{"compound": "CdGeN2 (11-20)", "space_group": "#156", "system": "slab thickness = 6.6 Å", "method": "DFT-PBEsol", "calculated VBM–CBM gap [eV]": 0.24}
{"compound": "BaSrHgBi2", "space_group": "#46", "method": "DFT-PBEsol", "calculated VBM–CBM gap [eV]": 0.00}
{"compound": "GaAl3As2Sb2", "space_group": "Pm", "method": "DFT-HSE06", "calculated VBM–CBM gap [eV]": 1.07}
{"compound": "Zn6TeS2Se3 (100)", "space_group": "#5", "system": "slab thickness = 11.9 Å", "method": "RPBE", "calculated VBM–CBM gap [eV]": 1.85}
{"compound": "vacancy-ordered double perovskite Cs2TeCl6 (111)", "system": "slab thickness = 18.1 Å", "method": "HSE06@PBE", "calculated VBM–CBM gap [eV]": 3.48, "observed": "bulk Cs2TeCl6 (Fm-3m): optical gap = 3.15 eV (powder, 300 K, UV-vis absorption)"}
{"compound": "GeTiO3", "space_group": "#148", "method": "DFT-PBEsol", "remark": "doubtful", "calculated VBM–CBM gap [eV]": 1.05}
{"compound": "half-Heusler ZrCoBi (110)", "system": "slab thickness = 11.0 Å", "method": "DFT-PBEsol", "remark": "doubtful: the gap is so narrow that the bands may be crossed or inverted", "calculated VBM–CBM gap [eV]": 0.14}
{"compound": "RuRhAl2", "system": "(110) film, about 10 Å thick", "method": "vdW-DF-cx", "calculated VBM–CBM gap [eV]": 0.00}
{"compound": "SnSi2CGe2", "space_group": "Imm2", "system": "(100) surface, 5.8 Å film", "method": "rev-vdW-DF2", "calculated VBM–CBM gap [eV]": 0.00}
{"compound": "cubic BaTiO3", "space_group": "#221", "method": "DFT-r2SCAN", "calculated VBM–CBM gap [eV]": 2.17, "observed": "band gap = 3.41 eV (thermal gap from high-temperature equilibrium conductivity (above 600 C), conductivity minimum vs PO2)"}
{"compound": "wurtzite CdTe (10-10)", "system": "slab thickness = 8.1 Å", "method": "HSE06@PBE", "calculated VBM–CBM gap [eV]": 2.01, "observed": "CdTe (P63mc): band gap = 1.47 eV (film, UV-Vis absorption)"}
{"compound": "M'-YTaO4", "space_group": "#13", "method": "DFT-PBEsol", "calculated VBM–CBM gap [eV]": 4.01, "observed": "band gap = 5.1 eV (powder, absorption edge and luminescence excitation)"}